Simulation summary

With DFT (PBE), we obtain for Al3Cu4PtRu4 (space group #8) ((001) biaxial strain, ε = +1%) a lattice constant a of 8.271 Å, a lattice constant b of 4.821 Å, a lattice constant c of 8.425 Å, a density of 9.472 g/cm³, a mean distance to the nearest neighbour of 2.437 Å and a shortest distance from Pt to its first shell of neighbours of 2.392 Å.

Calculations on LiKTe (space group #129) ((001) biaxial strain, ε = -2%) with SevenNet-l3i5 (machine-learned potential) yield an energy relative to the unstrained cell of 2.509 meV/atom and a mean in-plane stress, positive in tension of -0.670 GPa.

Calculations on Ge2CO2 (space group #119) with DFT-LDA yield an electron effective mass of 0.26 electron masses.

Calculations on NbMoHfN3 (space group #44) (16 GPa) with DFT (PBEsol) yield a lattice constant a of 3.023 Å, a lattice constant b of 4.316 Å, a lattice constant c of 9.377 Å, a density of 11.11 g/cm³, a mean distance to the nearest neighbour of 2.124 Å and a mean distance from the Mo site to its 6 nearest neighbours of 2.189 Å.

When unstrained NiSi (Pnma) is measured, the volume is 12.15 Å³/atom (diffraction). With PET-OMat-S (machine-learned potential), we obtain for orthorhombic NiSi (space group #62) ((001) biaxial strain, ε = -0.8%) a volume of 12.0 Å³ per atom.

Calculations on VInMg2O6 (space group #9) with DFT (PBE) yield a volume of 12.3 Å³ per atom.

With DFT (PBE), we obtain for PbSnBa6O2 (space group #225) a shear modulus (Hill average) of 25.55 GPa, a Young's modulus (Hill average) of 61.84 GPa, an elastic constant C11 of 67.42 GPa, an elastic constant C12 of 19.66 GPa, an elastic constant C44 of 26.72 GPa and a Poisson's ratio (Hill average) of 0.210.

Calculations on GeInSb3Te7 (space group #156) (in the GeBiSb3Te7 lattice) with WC yield a calculated band gap of 0.00 eV.

Calculations on RhFeLiF6 (space group #102) with PBE+U yield a largest spin moment on one atom of 3.790 μB.

Calculations on Sb (space group #123) with revPBE+D3(BJ) yield a density of states within about 0.4 eV of the Fermi level of 0.513 states/eV per atom.

Calculations on CsCl-type PtSc with RPBE yield a density of states within about 0.2 eV of the Fermi level of 0.625 states/eV per atom, a mean Fermi velocity of 6.893 10⁵ m/s, a shear modulus (Hill average) of 41.10 GPa, a Young's modulus (Hill average) of 111.4 GPa, an elastic constant C11 of 168.6 GPa and an elastic constant C12 of 108.1 GPa.

Calculations on Pd3Ti3GeSi2 (space group #189) with PET-OMat-S (machine-learned potential) (remark: without LO-TO splitting) yield a highest zone-center phonon of 369 cm⁻¹.

Calculations on AlCo4SiO8 (space group #216) (+2.4% axial strain in the [111] direction) with r2SCAN meta-GGA yield a magnetic moment of 0.93 μB per atom.

With rev-vdW-DF2, we obtain for ZrPbO3 (space group #221) (5 GPa) an electron effective mass of 0.27 electron masses.

With rev-vdW-DF2, we obtain for PbGe2SnTe5 (space group #156) ((0001) biaxial strain, ε = -1%) a volume of 30.0 Å³ per atom.

Calculations on MoWS2Se2 (space group #187) ((0001) biaxial strain, ε = -0.5%) with GFN1-xTB (tight binding) yield a volume of 18.0 Å³ per atom.

With DFT-LDA, we obtain for hexagonal LiIO3 (+3% axial strain in the [0001] direction) an energy relative to the unstrained cell of 2.051 meV/atom and a uniaxial stress, positive in tension of 1.865 GPa.

Calculations on α-GeTe with WC yield a calculated smallest direct gap of 0.547 eV.

Calculations on SnMgO2 (space group #129) with DFT-LDA yield a hole mass (harmonic mean over directions) of 0.669 m_e.

With PET-OMat-S (machine-learned potential), we obtain for InYN2 (space group #8) a lowest optical phonon at the zone centre (negative if imaginary) of 92.61 cm⁻¹.

Calculations on Pd2CaAs2 (space group #139) with DFT (PBEsol) yield a resistivity times mean free path, ρλ (along c) of 10.31 10⁻¹⁶ Ω m².

Experiment gives TiN (Fm-3m) a volume of 9.51 Å³/atom (diffraction). Calculations on osbornite (TiN) with DFT (PBEsol) yield a volume of 9.4 Å³ per atom.

Calculations on PbSi2CGe2 (space group P3m1) with DFT (PBE) (remark: doubtful: it includes the strain energy of another functional's geometry) yield a formation energy of 0.27 eV per atom.

With r2SCAN meta-GGA, we obtain for BeSO4 (space group #82) a lowest optical phonon at the zone centre (negative if imaginary) of 183.2 cm⁻¹.